{"compound": "Zn₃Be₂S₅", "space_group": "C2, monoclinic", "system": "(301̄)-oriented surface", "method": "r2SCAN", "surface energy σ [J m-2]": 0.58}
{"compound": "La₃Se₄", "space_group": "I4̄3d, cubic", "experiment": "volume = 26.45 Å³/atom (diffraction)", "method": "a learned potential, at 300 K with vibrations, on a structure that the potential relaxed and DFT didn't", "MLIP atomic volume at room temperature with phonon contributions [Å³/atom]": 26.40}
{"compound": "Si(CN2)2", "space_group": "Pn-3m", "method": "rev-vdW-DF2", "net magnetic moment μ [μB/atom]": 0.00}
{"compound": "Si₂As₂Te₅", "space_group": "P3̄m1, trigonal", "method": "r2SCAN+D4", "E_f [eV/atom]": 0.12}
{"compound": "InGeSe", "space_group": "P-3m1", "system": "carriers: electrons", "method": "full matrix elements in PBEsol, on HSE06's bands", "mobility of electrons from a full-matrix-element calculation [cm²/Vs]": 4600}
{"compound": "kesterite Ag₂ZnSnS₄", "system": "temperature: 300", "method": "Boltzmann equation in r2SCAN+rVV10", "lattice thermal conductivity (κxx + κyy + κzz)/3 at room temperature (r2SCAN, BTE) [W m⁻¹ K⁻¹]": 0.70, "κ_lat along the lowest-conductivity axis (T = 300 K, BTE, r²SCAN) [W m⁻¹ K⁻¹]": 0.65, "max-to-min anisotropy ratio of the phonon thermal conductivity at room temperature from r²SCAN BTE calculations": 1.11, "mean relative phonon linewidth at room temperature (dispersion-corrected r2SCAN) [%]": 3.6, "relative coherence contribution to the lattice thermal conductivity at room temperature (BTE, r2SCAN) [%]": 15.82}
{"compound": "zinc blende CdSe", "system": "temperature: 300, mass of: Se, mass: 32.1", "method": "Boltzmann equation in r2SCAN+rVV10, with Se's mass set to 32.1", "directionally averaged κL at room temperature from the r2SCAN phonon BTE with one element's mass altered [W m⁻¹ K⁻¹]": 9.03, "phonon thermal conductivity κph in the highest-κ direction at room temperature, from the Boltzmann equation with r2SCAN and a modified mass for one element [W m⁻¹ K⁻¹]": 9.03, "lattice thermal conductivity along the least conductive direction at room temperature (BTE, r2SCAN, one element's atomic mass modified) [W m⁻¹ K⁻¹]": 9.03, "ratio of maximum to minimum directional lattice thermal conductivity at room temperature from the Boltzmann transport equation with r2SCAN and an altered atomic mass for one element": 1.00, "mean phonon thermal conductivity of the isotopically pure crystal at room temperature from the Boltzmann transport equation in r2SCAN, with the mass of one element altered [W m⁻¹ K⁻¹]": 9.45, "mean phonon Γ/ω at room temperature (r2SCAN BTE, atomic mass of one species altered) [%]": 1.18}
{"compound": "Mg₃NiO₄", "space_group": "I4/mmm, tetragonal", "method": "r2SCAN+U+rVV10", "E_f [eV/atom]": -2.61}
{"compound": "NiCu₃Be₄", "space_group": "Im3̄m, cubic", "system": "spin-orbit: if heavy", "method": "r2SCAN with the coupling to phonons", "r2SCAN electronic specific heat coefficient γ, including any spin-orbit correction [mJ/(mol K²)]": 7.88}
{"compound": "SrGa₂O₄", "space_group": "Pnma, orthorhombic", "experiment": "SrGa2O4 (phase not stated): optical gap = 4.7 eV (optical absorption)", "method": "HSE06", "calculated VBM–CBM gap [eV]": 4.68}
{"compound": "BiWO₄F", "space_group": "P2₁/c, monoclinic", "method": "r2SCAN+rVV10", "calculated VBM–CBM gap [eV]": 3.74}
{"compound": "KPt2Se3", "space_group": "R-3m", "system": "(0001) surface", "method": "r2SCAN+rVV10", "ionisation energy [eV]": 3.63}
{"compound": "Be₆SiO₈", "space_group": "P4̄2m, tetragonal", "system": "temperature: 300", "method": "r2SCAN", "lattice contribution to the thermal conductivity at room temperature, maximized over direction (Boltzmann equation, r2SCAN functional) [W m⁻¹ K⁻¹]": 107.69, "lattice contribution to the thermal conductivity at room temperature (directional average, single isotope per element, r2SCAN + BTE) [W m⁻¹ K⁻¹]": 104.48, "four-phonon scattering rate of heat-carrying phonons normalized to their total rate at room temperature (Boltzmann equation, r2SCAN functional) [%]": 1.9, "mean free path above which phonons carry half of the heat at room temperature (Boltzmann transport, r²SCAN) [nm]": 101.9, "lattice thermal conductivity along the a axis at room temperature from the Boltzmann transport equation with r2SCAN [W m⁻¹ K⁻¹]": 100.74, "b-axis lattice thermal conductivity at room temperature from the Boltzmann transport equation with r2SCAN [W m⁻¹ K⁻¹]": 100.74}
{"compound": "InSbS", "space_group": "C2/m, monoclinic", "method": "r2SCAN+rVV10", "lattice thermal conductivity along the a axis at room temperature from the Boltzmann transport equation with r2SCAN [W m⁻¹ K⁻¹]": 1.69, "b-axis lattice thermal conductivity at room temperature from the Boltzmann transport equation with r2SCAN [W m⁻¹ K⁻¹]": 9.76, "lattice thermal conductivity along the c axis at room temperature (BTE, r2SCAN) [W m⁻¹ K⁻¹]": 2.80, "mean free path above which phonons carry half of the heat at room temperature (Boltzmann transport, r²SCAN) [nm]": 39.4, "lattice contribution to the thermal conductivity at room temperature (directional average, single isotope per element, r2SCAN + BTE) [W m⁻¹ K⁻¹]": 4.64, "four-phonon scattering rate of heat-carrying phonons normalized to their total rate at room temperature (Boltzmann equation, r2SCAN functional) [%]": 11.0}
{"compound": "CuAu3O6", "space_group": "P1", "system": "temperature: 900, bands: hse06, carriers: electrons, doping: 19", "method": "perturbation theory (r2SCAN)", "high-frequency dielectric constant ε∞ used in the AMSET calculation": 9.7}
{"compound": "MgBe3Se4", "space_group": "Pmn21", "method": "r2SCAN+rVV10", "volumetric mass density [g/cm3]": 3.98, "decomposition energy (negative if stable) [meV per atom]": 48, "cohesive energy [eV/atom]": 4.06}